Simulation summary

formula, symmetry, case, measured, functional, remark, result
Ba₂TiSnO₆, P4/mmm, -1.6% biaxial strain in the (100) plane, -, PET-OMat-S (machine-learned potential), -, mean atomic volume 13.6 Å³ per atom
TiTaS2Te2, -, sheet, -, PBEsol, -, "near-Fermi-level density of states (DOS, window half-width ≈ 0.2 eV) 0.593 states/eV per atom"
CsLaZr₂O₆, Amm2, -, -, SevenNet-l3i5 (machine-learned potential), -, mean atomic volume 15.2 Å³ per atom
HfTiV2O8, Imm2, +0.8% biaxial strain in the (001) plane, -, HSE06, -, net magnetic moment μ 0.17 μB per atom
SnGeSi₂O₈, Imm2, -, -, r2SCAN, -, m_e* 0.33 m_e
MgSn₂Cd₂S₅, Imm2, +1.6% biaxial strain in the (010) plane, -, r2SCAN+rVV10, -, "near-Fermi-level density of states (DOS, window half-width ≈ 0.2 eV) 0.118 states/eV per atom"
In₄TeSe₂S, P3m1, P3m1 order with 12% unlike pairs, -, PBE+D3(BJ), -, ΔE relative to the P3m1 ordered structure (25% unlike pairs) 0.341 meV per atom
Ni₃SeO₆, R3, +1% biaxial strain in the (10-10) plane, -, PBEsol, not the ground state, lattice parameter c 13.55 Å; ρ_calc 6.017 g/cm³; ⟨d_NN⟩ 1.914 Å; smallest first-neighbour distance of selenium 1.842 Å; longest Se bond length in the first coordination shell 1.947 Å; strain component in the direction normal to (10-10) -0.860 %
rock-salt SrO, Fm-3m, -, volume 14.99 Å³/atom (diffraction), MACE-MPA-0 (machine-learned potential), -, mean atomic volume 17.6 Å³ per atom
NaNbO3, Pm, -, NaNbO3 (Pbcm): band gap 3.26 eV, HSE06, -, calculated electronic band gap 3.35 eV
InPS₄, I-4, at 1 GPa, InPS4 (I-4) at ambient pressure: volume 23.87 Å³/atom (diffraction), PET-OMAD-S+D3(BJ) (machine-learned potential), -, mean atomic volume 21.5 Å³ per atom
BaTi₂HfO₆, P4/mmm, -, -, MACE-MPA-0 (machine-learned potential), -, lowest q = 0 optical phonon frequency ν_opt (minus sign if imaginary) -168.4 1/cm
MoRuSi, F-43m, on the lattice of MoCoSi, -, PBEsol, -, ⟨d_NN⟩ 2.377 Å; mean distance between the ruthenium site and the 8 closest atoms 2.377 Å
MoTe₂, -, "two-dimensional crystal, +1% biaxial strain in its plane", -, HSE06, -, electron affinity 3.57 eV
Ni₂GeSi, Pmc2₁, +1.5% uniaxial strain along [100], -, MACE-MPA-0 (machine-learned potential), -, mean atomic volume 12.9 Å³ per atom
ThBiSe, P4/nmm, -, -, SevenNet-l3i5 (machine-learned potential), -, c44 11.63 GPa; ν_H 0.390; polycrystalline longitudinal sound velocity 3.098 km/s; transverse elastic wave velocity in the polycrystal 1.313 km/s; elastic Debye temperature θ_D 144.4 K
In₃AlAs₄, R3m, -, -, PBE, -, cell parameter a 4.294 Å; lattice parameter c 42.11 Å; ρ_calc 4.971 g/cm³; ⟨d_NN⟩ 2.599 Å; smallest first-neighbour distance of arsenic 2.477 Å; longest As bond length in the first coordination shell 2.688 Å
t-LaNbO₄, -, +1.5% biaxial strain in the (001) plane, "unstrained LaNbO4 (monoclinic, C2/c): density 5.906 g/cm³ (powder, X-ray density, XRD unit cell)", PBE, -, cell parameter a 5.511 Å; lattice parameter c 11.57 Å; ρ_calc 5.591 g/cm³; ⟨d_NN⟩ 1.985 Å; smallest first-neighbour distance of oxygen 1.879 Å; longest O bond length in the first coordination shell 1.879 Å
MgPbO₂, P4mm, -, -, MACE-MPA-0+D3(BJ) (machine-learned potential), -, lowest q = 0 optical phonon frequency ν_opt (minus sign if imaginary) 173.8 1/cm
W3Mo, R-3m, -, -, PBEsol, -, mean atomic volume 15.6 Å³ per atom
FePt₂, I4/mmm, on the lattice of FeNi2, -, PBEsol, -, "near-Fermi-level density of states (DOS, window half-width ≈ 0.2 eV) 1.034 states/eV per atom; Fermi velocity averaged over the Fermi surface 4.331 10⁵ m/s; spin polarization P close to the Fermi level 23.25 %; maximum spin magnetic moment on a single atom 2.027 μB"
W₂MoS₃Se₃, -, two-dimensional crystal, -, PBE, -, m_e* 0.43 m_e
InGaAl₂N₄, I-4, -, -, optB86b-vdW, -, mean atomic volume 11.9 Å³ per atom
Al4PAs3, R3m, -, -, PBEsol, -, compression modulus 76 GPa
CuSnO₃, R-3, on the lattice of MnSnO3, -, LDA, -, net magnetic moment μ 0.00 μB per atom
rhombohedral perovskite GaLaO₃, -, -1.2% biaxial strain in the (0001) plane, unstrained GaLaO3 (Pnma): band gap 4.4 eV, HSE06@PBE, -, calculated smallest direct gap 5.285 eV
rutile GeO₂, -, +0.5% biaxial strain in the (001) plane, unstrained GeO2 (P42/mnm): volume 9.21 Å³/atom (diffraction), rigid-ion Morse (force field), -, mean atomic volume 9.5 Å³ per atom
Ge₂Si, P3m1, +2% uniaxial strain along [11-20], -, SCAN, doubtful: the gap is so narrow that the bands may be crossed or inverted, calculated smallest direct gap 0.104 eV
MnFePt₃Ni₃, P-4m2, -, -, RPBE, -, calculated electronic band gap 0.00 eV
NdSe, Fm-3m, on the lattice of NdTe, -, r2SCAN, doubtful, "near-Fermi-level density of states (DOS, window half-width ≈ 0.2 eV) 6.767 states/eV per atom"
Ca2Cd2AlAs, P-6, -, -, PBEsol, -, mean atomic volume 23.1 Å³ per atom
Sb₄S₃Te₃, C2/m, +2.4% uniaxial strain along [001], -, SevenNet-0+D3(BJ) (machine-learned potential), -, mean atomic volume 28.5 Å³ per atom